Simulation summary

TiNiSi-type LaPtSn (Pnma) by r2SCAN → volume 24.2 Å³/atom [observed: volume 23.63 Å³/atom (diffraction)]
tetragonal Ba$_3$Lu$_2$O$_5$I$_2$ (I4/mmm) by r2SCAN → volume 23.0 Å³/atom
AgVMoTeO8 (P-1) by r2SCAN → volume 15.6 Å³/atom
orthorhombic cobalt antimony sulfide (Pca2$_1$) by r2SCAN+rVV10 → volume 16.4 Å³/atom [observed: CoSbS (Pmn21): volume 17.15 Å³/atom (diffraction)]